Simulation summary

* monoclinic lithium vanadium oxide (Li₂V₄O₁₁) [C2/m, #12]: GGA-PBE formation energy -2.31 eV atom⁻¹
* orthorhombic hafnium molybdenum vanadium oxide (Hf₂MoVO₈) [Cmm2, #35]: GGA-PBEsol formation energy -2.86 eV atom⁻¹
* trigonal GeGa₂Sb₂Se₇ [P3m1, #156]: r2SCAN meta-GGA (remark: doubtful: it includes the strain energy of another functional's geometry) formation energy -0.33 eV atom⁻¹
* orthorhombic palladium indium germanide (Pd₂InGe) [Pmn2₁, #31]: DFT-LDA (remark: doubtful: it includes the strain energy of another functional's geometry) formation energy -0.46 eV atom⁻¹
* Re4S4Se3Te [P3m1]: PBE+D3(BJ) formation energy -0.19 eV atom⁻¹
* Hf2ZrNbN4 [P2/m]: GGA-PBE formation energy -1.59 eV atom⁻¹
* hexagonal lanthanum yttrium aluminum oxide (La₂YAlO₆) [P6̄m2, #187]: r2SCAN meta-GGA formation energy -3.60 eV atom⁻¹
* cubic intermetallic AuZn₃ [Pm3̄m, #221]: GGA-PBEsol formation energy -0.15 eV atom⁻¹ [measured: AuZn3 (Pm-3n): formation enthalpy -93.8 kJ/mol (298 K)]
* tetragonal titanium thallium aluminum arsenide (TiTlAlAs₂) [P4̄m2, #115]: GGA-PBEsol formation energy -0.20 eV atom⁻¹
* K2Co2Ge2O7 [Ama2]: PBE+U formation energy -1.90 eV atom⁻¹
* trigonal cobalt nickel silicide (Co₂NiSi₆) [P3̄m1, #164]: PET-OMat-S (machine-learned potential) formation energy -0.44 eV atom⁻¹
* cubic mercury chloride (HgCl) [Pm3̄m, #221]: PET-OMat-S (machine-learned potential) (remark: doubtful: it includes the strain energy of another functional's geometry) formation energy -0.21 eV atom⁻¹ [measured: Hg2Cl2 (I4/mmm): formation enthalpy -262 kJ/mol (calorimetry)]
* trigonal indium molybdenum oxide (In₂MoO₆) [P3̄1m, #162]: vdW-DF-C09 formation energy -1.79 eV atom⁻¹
* tetragonal WGeSi [P4/mmm, #123]: GGA-PBE (remark: doubtful: it includes the strain energy of another functional's geometry) formation energy -0.10 eV atom⁻¹
* rhombohedral intermetallic Cu₃Zn [R3̄m, #166]: PET-OMat-S (machine-learned potential) formation energy -0.03 eV atom⁻¹ [measured: Cu3Zn (phase not stated): formation enthalpy -30.1 kJ/mol (298 K)]
* tetragonal intermetallic CuCo₃ [P4/mmm, #123]: MACE-MPA-0 (machine-learned potential) formation energy 0.09 eV atom⁻¹
* trigonal indium scandium manganese oxide (InScMn₂O₆) [P3̄m1, #164]: GGA-PBEsol formation energy -2.17 eV atom⁻¹
* InCu7O4 [C2/m]: r2SCAN meta-GGA formation energy -0.49 eV atom⁻¹
* cubic K₂SnBr₆: MACE-MPA-0 (machine-learned potential) formation energy -1.35 eV atom⁻¹ [measured: K2SnBr6 (phase not stated): formation enthalpy -1218 kJ/mol (298 K)]
* KNaPdH4 [I-4m2]: DFT-LDA (remark: doubtful: it includes the strain energy of another functional's geometry) formation energy -0.34 eV atom⁻¹
* trigonal Al₄As₃P [P3m1, #156]: SevenNet-l3i5+D3(BJ) (machine-learned potential) formation energy -0.47 eV atom⁻¹
* LaCrO3 [Pnma], spins ferromagnetic: r²SCAN+rVV10 (remark: doubtful: it includes the strain energy of another functional's geometry) formation energy -3.23 eV atom⁻¹ [measured: LaCrO3 (Pnma): formation enthalpy -1536 kJ/mol (298.15 K, from solid-state cell emf measured at 875-1175 K)]
* tetragonal calcium dysprosium chromium oxide (CaDy₂Cr₂O₇) [I4/mmm, #139]: PBE+U formation energy -3.13 eV atom⁻¹
* monoclinic magnesium zinc sulfide (Mg₃ZnS₄) [Cm, #8]: r2SCAN meta-GGA (remark: doubtful: it includes the strain energy of another functional's geometry) formation energy -1.48 eV atom⁻¹